DFT results

## CoIr3 (Pm-3m)
PET-OMat-S (machine-learned potential) results
bulk modulus B: 271 GPa

## intermetallic HfPd4Al3 (R-3m, No. 166)
r²SCAN results
unit cell dimension a: 4.413 Å
c-axis length: 21.72 Å
ρ_calc: 9.316 g/cm³
average nearest-neighbor distance: 2.636 Å

## CdI2-type SiS2, sheared by +6.75% between the [0001] and [11-20] axes
r²SCANh results
calculated direct band gap: 2.875 eV

## intermetallic Y3ZrIr2Rh2 (P4mm, No. 99)
PET-OMAD-S (machine-learned potential) results
volume: 19 A^3/atom

## B2 TiAl (Pm-3m, No. 221)
PBEsol+DMFT results
largest local d moment surviving at long times in the paramagnet: 0.291 μB
maximum short-time (τ = 0) d-shell moment: 1.661 μB
mass enhancement factor: 1.251

## calcium lanthanum ruthenium oxide (Ca2LaRuO6) (P-1, No. 2)
vdW-DF-cx results
magnetic moment per atom: 0.3 μB per atom

## intermetallic VMnIrRh (Pmmm, No. 47)
r²SCAN results
remark: doubtful; without LO-TO splitting
top zone-centre optical mode: 256 cm⁻¹

## intermetallic Y3Pd2Zn4 (C2/m, No. 12)
PET-OMAD-S (machine-learned potential) results
remark: without LO-TO splitting
top zone-centre optical mode: 214 cm⁻¹

## tin sulfide (SnS) (Pm-3m, No. 221)
LDA results
volume: 20 A^3/atom
lab value: SnS (Pnma): volume = 24.54 Å³/atom (diffraction)

## ScRhAuSn (I-4m2)
GGA-PBEsol results
volume: 18 A^3/atom

## intermetallic TiLiAu (I4mm, No. 107)
LDA results
remark: not the ground state
near-Fermi-level density of states (DOS, window half-width ≈ 0.2 eV): 0.990 states/eV per atom
avg. Fermi velocity vF: 1.349 10⁵ m/s
maximum spin magnetic moment on a single atom: 0.001 μB

## strontium indium oxide (SrIn2O4) (R-3m, No. 166), fixed SrBi2O4 cell
rev-vdW-DF2 results
remark: doubtful: a control may not isolate what it is meant to, or may not be quite as described
isotropic shear modulus μ (Hill approximation): 27.03 GPa
Hill-averaged Young's modulus: 63.05 GPa
c11: 52.11 GPa
c12: 5.44 GPa
c13: 19.88 GPa
c33: 119.4 GPa

## C2F3N (Cmc21), at 3 GPa
LDA results
remark: doubtful
hole effective mass mh* harmonically averaged over directions: 4.143 m₀

## Ag4Cd2Sn2SOTe6 (Cm, No. 8)
r²SCAN results
ρ_calc: 5.951 g/cm³
average nearest-neighbor distance: 2.507 Å
unit cell dimension a: 12.44 Å
b: 8.862 Å
c-axis length: 8.643 Å
β (conventional cell): 90.87 °

## intermetallic CoPt2Ni (P4/mmm, No. 123)
OFR2 results
heat of formation: -0.1 eV per atom

## rubidium magnesium iridium chloride (RbMgIrCl6) (P312, No. 149)
r²SCAN results
wavenumber of the lowest-lying optical phonon at the Brillouin zone centre (negative if imaginary): 57.27 cm⁻¹
strong-absorption onset (α = 10 μm⁻¹): 4.382 eV
reflectivity at 589 nm: 9.565 %
refractive index n (λ = 589 nm): 1.895
optical extinction coefficient at a wavelength of 589 nm: 0.000
refractive index n (λ = 193 nm): 1.807